{"compound": "CsCl-type RuAl", "system": "-1% isotropic strain within the (111) plane", "method": "CHGNet 0.3.0 (machine-learned potential)", "remark": "without LO-TO splitting", "highest-frequency Γ mode without LO–TO splitting [cm^-1]": 170}
{"compound": "Sr2HfZrO6", "space_group": "I4/m, #87", "method": "PBE", "heat of formation [eV atom⁻¹]": -3.4}
{"compound": "InAlPSb", "space_group": "P3m1, #156", "method": "PBE", "heat of formation [eV atom⁻¹]": -0.2}
{"compound": "Mg2SnSiN4", "space_group": "C2, #5", "method": "revTPSS", "CBM effective mass [m₀]": 0.23}
{"compound": "CrNi3Tl2Se4", "space_group": "P-4m2", "system": "-0.5% uniaxial strain along [001]", "method": "SevenNet-0 (machine-learned potential)", "remark": "doubtful: it relaxed to a cell whose proportions differ from the given one's by over 8%", "atomic volume [Å3/atom]": 21}
{"compound": "Nb", "space_group": "Im-3m", "method": "rSCAN", "atomic volume [Å3/atom]": 18, "observed": "volume 17.98 Å³/atom (diffraction)"}
{"compound": "Co3NiSi8", "space_group": "Cmmm", "system": "at 10 GPa", "method": "revTPSS", "electronic DOS in a window of about ±0.4 eV centered on the Fermi energy [states/eV per atom]": 0.239}
{"compound": "GdNi", "space_group": "Cmcm", "system": "-3.6% uniaxial strain along [001]", "method": "PBE", "electronic DOS in a window of about ±0.2 eV centered on the Fermi energy [states/eV per atom]": 0.801, "Fermi-surface average of vF [10⁵ m/s]": 3.639, "DOS spin polarization near EF [%]": 2.34, "largest single-site spin moment (m_max) [μB]": 6.852, "E_strained − E_unstrained [meV per atom]": 3.332, "stress along the uniaxial loading direction (positive for tension) [GPa]": -1.215}
{"compound": "ZrPtSe2Te2", "system": "2D sheet, strained +3% along both in-plane axes", "method": "WC", "remark": "doubtful", "conduction band minimum below the vacuum level [eV]": 4.6}
{"compound": "LiFePO4", "space_group": "Fdd2, #43", "method": "PBE", "net spin moment [Bohr magnetons per atom]": 0.6, "observed": "LiFePO4 (orthorhombic olivine, Pnma): saturation moment per atom 0.6286 μB (single crystal, in a saturating field, 5 K, pulsed-field magnetization)"}
{"compound": "SnSiO4", "space_group": "P21/c, #14", "system": "uniaxial strain ε = -1% along [100]", "method": "TPSS", "directionally averaged hole effective mass (harmonic mean) [m₀]": 1.435, "E_strained − E_unstrained [meV per atom]": 0.859, "stress along the uniaxial loading direction (positive for tension) [GPa]": -2.517}
{"compound": "Ga2PAs", "space_group": "P3m1, #156", "method": "PBE+D3(BJ)", "CBM effective mass [m₀]": 0.07}
{"compound": "HgZnS2", "space_group": "Cm, #8", "system": "uniaxial strain ε = -3% along [010]", "method": "r2SCAN", "atomic volume [Å3/atom]": 22}
{"compound": "RbNaH2O2", "space_group": "Pm, #6", "system": "uniaxial strain ε = -1% along [001]", "method": "PBEsol", "longest Rb–X distance (X = first-shell neighbor) [Å]": 3.409, "mean lateral strain ε_lat [%]": 0.099}
{"compound": "InGaS3", "space_group": "C2/m, #12", "method": "PBE0@PBE", "calculated Eg^dir [eV]": 2.315, "observed": "InGaS3 (P61): band gap 2.73 eV (imaging spectroscopic ellipsometry)"}
{"compound": "CoZnAl", "space_group": "F-43m, #216", "method": "PBE", "heat of formation [eV atom⁻¹]": 0.0}
{"compound": "TiW", "space_group": "Cmmm, #65", "system": "biaxially strained by -3% in the (001) plane, cell otherwise fixed", "method": "PBEsol", "electronic DOS in a window of about ±0.2 eV centered on the Fermi energy [states/eV per atom]": 1.321, "Fermi-surface average of vF [10⁵ m/s]": 4.312, "E_strained − E_unstrained [meV per atom]": 45.14, "⟨σ∥⟩ (tension positive) [GPa]": -16.59}
{"compound": "Ni2Zn2Ta2O9", "space_group": "P-3c1, #165", "method": "PBE+U", "atomic volume [Å3/atom]": 11}
{"compound": "MoW2N3", "space_group": "I4/mmm, #139", "method": "MACE-MPA-0 (machine-learned potential)", "C44 [GPa]": 38.99, "Poisson's ratio (Hill)": 0.396, "longitudinal acoustic velocity (polycrystalline average) [km s⁻¹]": 6.202, "shear sound speed (polycrystalline) [km s⁻¹]": 2.575, "Debye temperature derived from elastic moduli [K]": 397.0}
{"compound": "Ga4TeSeS2", "space_group": "Fmm2, #42", "system": "ε = -1.5% along [001], all other strain components zero", "method": "r2SCAN", "avg. NN distance rNN [Å]": 2.535, "minimum first-shell distance around S [Å]": 2.304, "longest S–X distance (X = first-shell neighbor) [Å]": 2.304}
{"compound": "ZrMoSe2Te2", "space_group": "Pm", "method": "PBE+D3(BJ)", "atomic volume [Å3/atom]": 24}
{"compound": "alpha-cristobalite SiO2", "space_group": "P41212, #92", "system": "uniaxial strain ε = -0.5% along [001]", "method": "PBE", "remark": "without LO-TO splitting", "highest-frequency Γ mode without LO–TO splitting [cm^-1]": 1171, "observed": "unstrained SiO2 (P41212): highest zone-centre phonon 1196 cm⁻¹ (powder, infrared spectroscopy)"}
{"compound": "PbRu2SnO6", "space_group": "P4/mmm", "method": "r2SCAN", "remark": "doubtful", "net spin moment [Bohr magnetons per atom]": 0.4}
{"compound": "Sc3InN4", "space_group": "I4/mmm, #139", "method": "MACE-MPA-0 (machine-learned potential)", "atomic volume [Å3/atom]": 12}